Computed values

SnPtO4 (space group Cmmm) / MACE-MPA-0 (machine-learned potential) (remark: without LO-TO splitting) / maximum zone-center phonon frequency (no LO-TO splitting): 695 cm-1
LaYS2 (space group R-3m), neutral missing La atom (VLa), 28-atom cell / r²SCAN / average nearest-neighbor outward relaxation at the defect site: -0.006 Å / largest atomic shift in the host crystal: 0.035 Å
Ga3AlAs4 (space group P3m1), (11-20) surface, 8.0 Å film / PBE0@PBE / conduction band minimum below the vacuum level: 3.22 eV
Zr2Zn3 (space group Cmcm) / GGA-PBEsol / mean atomic volume: 17.3 Å^3/atom
cotunnite-type EuCl2, neutral Cl self-interstitial (Cl_i), 24-atom cell, Eu-rich / MACE-MPA-0 (machine-learned potential) (remark: doubtful: the cells may differ in a second way, such as a distortion that only some of them made, so their differences needn't come from the stated change) / E_form: 3.64 eV
SrSnP2O8 (space group P-3), neutral H interstitial, 36-atom cell, from the pure elements / HSE (remark: doubtful: it includes the strain energy of another functional's geometry) / E_form: 1.29 eV
Fe5Ga (space group C2/m), (100) slab, 13.8 Å film / r²SCAN / N(E) within ~0.2 eV of E_F: 0.517 states/eV per atom / DOS spin polarization near E_F: -28.75 % / max. atomic spin moment m_s: 2.993 Bohr magnetons
CoNiCu2 (space group R-3m), (11-20) slab, 3.7 Å film / PBEsol+DMFT / maximum long-time d-shell magnetic moment in the paramagnetic phase: 1.492 Bohr magnetons / instantaneous d-shell moment (maximum over sites): 1.804 Bohr magnetons / quasiparticle mass renormalization: 4.572
ZrTiMoCu (space group F-43m), Ta incorporated on the Ti sublattice (TaTi), 1 in 8 / WC / N(E) within ~0.4 eV of E_F: 0.796 states/eV per atom
CoNi3Al3 (space group Imm2) / r²SCAN / mean atomic volume: 12.0 Å^3/atom
Sc3Ru2Al (space group P4/mmm) / PET-MAD-S 1.6 (machine-learned potential) / E_f: -0.64 eV/atom
SrAgAl6 (space group P4/mmm), neutral missing Ag atom (VAg), 32-atom cell, from the pure elements / OFR2 (remark: doubtful: it includes the strain energy of another functional's geometry) / E_form: 1.25 eV
AgRh3Pt5 (space group Fmm2) / PET-OMAD-S (machine-learned potential) / v_t (polycrystal): 2.287 km s⁻¹ / Debye temperature from elastic wave velocities: 312.4 K
K2Mg2Si2O7 (space group P-31m) / HSE / E_f: -2.66 eV/atom
PtSe2Br2, neutral missing Se atom (VSe) in a sheet, 20-atom cell / r²SCAN / calculated widest gap in the density of states around E_F: 0.544 eV / calculated gap between the highest occupied and lowest unoccupied levels: 0.234 eV
B8 AlAs, Sn incorporated on the Al sublattice (SnAl), 1 in 18 / optB86b-vdW (remark: doubtful: it includes the strain energy of another functional's geometry) / substitutional energy: 1.01 eV
LaAgGa2Al (space group I-4m2) / r²SCAN-L / N(E) within ~0.4 eV of E_F: 0.298 states/eV per atom
ordered InP0.6As0.4 (space group C2), Pb incorporated on the In sublattice (PbIn) (site 3 of 3), 1 in 20 / HSE / calculated widest gap in the density of states around E_F: 0.625 eV / calculated gap between the highest occupied and lowest unoccupied levels: 0.000 eV [lab value: InP0.6As0.4 (alloy, F-43m): band gap 0.93 eV (film, 4 K, photoluminescence)]
ordered PtSe1.5Te0.5 (space group P2/m) / r²SCAN+rVV10 / mean spacing of neighbouring layers: 10.52 Å
HfAu5 (space group C2/m) / r²SCAN / unit cell dimension a: 9.252 Å / b: 3.954 Å / lattice constant c: 6.178 Å / volumetric mass density: 17.85 g/cm^3 / average distance from each atom to its closest neighbor: 2.861 Å / conventional-cell β: 106.8 deg
SrAu6Si (space group R-3m), (11-20) surface, 10.1 Å film / HSE / calculated electronic band gap: 0.00 eV
Ca3YIn12 (space group P4/mmm) / GGA-PBEsol (remark: doubtful) / N(E) within ~0.4 eV of E_F: 0.468 states/eV per atom
InGaTe3 (space group P2_1/c), (010) slab, 8.1 Å film / MS1 (remark: doubtful: it includes the strain energy of another functional's geometry) / specific surface energy: 0.11 J/m2
MgRh3In2 (space group P-3m1) / HSE (remark: doubtful: it includes the strain energy of another functional's geometry) / E_f: -0.76 eV/atom